First-principles data

Within r²SCAN+U, Ba2 Fe6 O11 [C2/m] is found to have a net spin moment of 0.00 μ_B/atom. Fe1 O4 Re1 [I41md] was studied in r²SCAN+U, where its density equals 7.87 g/cm^3, its E_compound − E_competing phases equals 52 meV/atom and its density of states at the Fermi level equals 0.16 per eV per atom. Hf6 Po1 Te2 [P63/mcm] was studied in r2SCAN meta-GGA, where its atomic volume equals 23.9 Å^3/atom. Ra2PtUO6 [I4/m] was studied in r²SCAN+rVV10, where its density equals 9.91 g/cm^3, its E_compound − E_competing phases equals 39 meV/atom and its cohesive energy equals 6.00 eV/atom. Within r2SCAN meta-GGA, Fe2 Mn3 Se6 [P-3m1] is found to have a density of 5.09 g/cm^3, a cohesive energy of 3.76 eV/atom and a density of states at the Fermi level of 0.165 per eV per atom. Cl12 Mn5 Na2 [Pm] was studied in r²SCAN+U+rVV10, where its theoretical direct band gap equals 4.44 eV. B2 Mn3 O6 [Cc] was studied in HSE06 hybrid DFT, where its largest atom-resolved magnetic moment equals 4.15 μB, its volume magnetization μ0M equals 0.00 T and its energy of the lowest non-ferromagnetic order relative to the ferromagnetic state equals -51 meV per magnetic atom. Within r²SCAN+U, Ca1 Cr1 F6 K1 [R3] is found to have an atomic volume of 15.7 Å^3/atom. Within r2SCAN meta-GGA, Cu1 Ni2 Sn1 [Fm-3m] is found to have an atomic volume of 12.9 Å^3/atom. Experimentally, it has a volume of 13.05 Å³/atom (diffraction). Ga2 Se4 Sr1 [I422] was studied in DD-r²SCANH with spin-orbit coupling, where its theoretical band-gap energy equals 3.10 eV. Al4 Fe8 Hf1 [I4/mmm] was studied in r2SCAN meta-GGA, where its density equals 6.96 g/cm^3, its E_compound − E_competing phases equals 84 meV/atom, its cohesive energy equals 4.64 eV/atom and its density of states at the Fermi level equals 0.66 per eV per atom. Ag1 F6 K2 Mo1 [Fm-3m] was studied in r²SCAN+U, where its formation energy equals -2.58 eV/atom. Within r2SCAN meta-GGA, Cu1 S4 Sn1 V1 [Imma] is found to have an atomic volume of 19.1 Å^3/atom. Within r2SCAN meta-GGA, SmCuP2 [I4/mmm] is found to have a formation energy of -0.98 eV/atom. Within HSE06 hybrid DFT, Cs2 Mo1 O4 [C2/m] is found to have an atomic volume of 23.8 Å^3/atom. Experimentally, Cs2 Mo1 O4 (Pnma) has a volume of 23.15 Å³/atom (diffraction). Al1 F6 Tl3 [Fm-3m] was studied in r2SCAN meta-GGA, where its density equals 7.21 g/cm^3 and its cohesive energy equals 4.22 eV/atom. Within r²SCAN+rVV10, GdCr2 [C2] is found to have a formation energy of 0.25 eV/atom. Ag1 Al2 Na1 Se4 [I-4] was studied in HSE06 hybrid DFT, where its theoretical direct band gap equals 2.92 eV. Within HSE06 hybrid DFT, As1 K1 Li2 [Pmmn] is found to have a formation energy of -0.67 eV/atom. Within r2SCAN meta-GGA, Au3 Ca1 Si2 [P6/mmm] is found to have a net spin moment of 0.00 μ_B/atom. LaCuZnAs2 [P3m1] was studied in HSE06 hybrid DFT, where its theoretical direct band gap equals 1.08 eV. Within r²SCAN+rVV10, TaMn4As4F [I-4] is found to have a formation energy of -0.49 eV/atom. KHgSb [P63/mmc] was studied in r2SCAN meta-GGA, where its bulk modulus B equals 24 GPa. Ge1 I3 Li1 [P3m1] was studied in r²SCAN+D4, where its net spin moment equals 0.00 μ_B/atom.